Calculated properties

1. ScMg3B8 (P6/mmm, hexagonal): r2SCAN lowest principal value of ρe-ph at room temperature from the r2SCAN functional 9.01 μΩ cm, resistivity anisotropy ρ_max/ρ_min (r2SCAN) 3.44, electrical resistivity due to phonon scattering at 77 K, calculated with Ziman's formula and the r2SCAN functional 0.22 μΩ cm, temperature coefficient of resistivity (TCR) due to electron-phonon scattering at room temperature 0.604 % per K, Drude relaxation time at room temperature (r2SCAN) 14.8 fs, unscreened plasma frequency ωp from the r²SCAN functional 5.29 eV
2. RbTlAl2O4 (Pmn21): r2SCAN shear modulus 41 GPa, tensile modulus 106 GPa
3. SrSi2 (P-3m1, trigonal), spin-orbit: if heavy: r2SCAN logarithmic moment ω_log of the Eliashberg spectral function at the r2SCAN level, after any spin-orbit correction 22.1 meV, λ⟨ω²⟩ (r2SCAN, with any SOC correction) 187 meV²
4. La3Ag3Bi4 (I-43d, cubic): r2SCAN+rVV10 bulk modulus K 66 GPa
5. Rb4Pd2PoSe2S (Pmma): HSE06 theoretical direct band gap 2.08 eV
6. CaP3NOF18 (P1, triclinic): r2SCAN+rVV10 ΔHf -2.76 eV/atom
7. MnGe3O8 (Cmmm, orthorhombic), temperature: 300: HSE06 HSE06-BTE ratio of four-phonon to total scattering for heat-conducting modes at room temperature 2.6 %, Λ50 at room temperature (phonon BTE, HSE06) 77.9 nm
8. LiGa3SnP4 (P3m1), temperature: 300: Boltzmann equation in PET-MAD, on a structure that the potential relaxed and DFT didn't proportion of lattice thermal conductivity due to interband phonon tunnelling at room temperature (Boltzmann transport, machine-learned interatomic potential) 3.62 %, fraction of the scattering of heat-carrying phonons arising from four-phonon (4ph) processes at room temperature in a Boltzmann transport calculation with a machine learning interatomic potential (MLIP) 20.9 %, phonon mean-free-path at a normalised accumulated thermal conductivity of 0.5 at room temperature (Peierls–Boltzmann equation, ML interatomic potential) 25.0 nm, a-axis lattice thermal conductivity at room temperature (BTE, machine-learned potential) 5.77 W/m·K, lattice thermal conductivity along the b axis at room temperature from the Boltzmann transport equation with a machine-learning potential 5.77 W/m·K, lattice thermal conductivity κL in the c direction at room temperature from the phonon BTE with a machine learning interatomic potential 0.78 W/m·K
9. LaTiRuO6 (P6322, hexagonal): r2SCAN+U, at 300 K with vibrations r2SCAN+U volume at room temperature including vibrational effects 13.37 A^3/atom
10. ZnTa2O6 (P-3, trigonal): HSE06, of the electrons alone, at long wavelengths optical birefringence 0.296, refractive index 2.081
11. PbCoSiO4 (P63, hexagonal): r2SCAN+U volume per atom 14.6 A^3/atom
12. zincblende BeSe (F-43m, cubic): evGW0 from r2SCAN minimum direct band gap (evGW0) 6.26 eV [expt.: smallest direct gap 5.5 eV (zincblende, direct gap at zone centre)]
13. CsAsS (C2/m, monoclinic): HSE06+D3 theoretical bandgap energy 0.62 eV
14. Sr2MnO4 (I4/mmm, tetragonal): r2SCAN+U volume per atom 12.8 A^3/atom [expt.: volume 12.80 Å³/atom (diffraction)]
15. InAlO3 (R3m, rhombohedral): r2SCAN crystal density 5.80 g/cm³, signed distance to the hull of all other phases (positive above) 45 meV/atom, cohesion energy 5.44 eV/atom
16. Zr4Nb4Ni (C2/m, monoclinic): r2SCAN with the coupling to phonons γ (r2SCAN, with SOC correction if any) 64.45 mJ/(mol K²)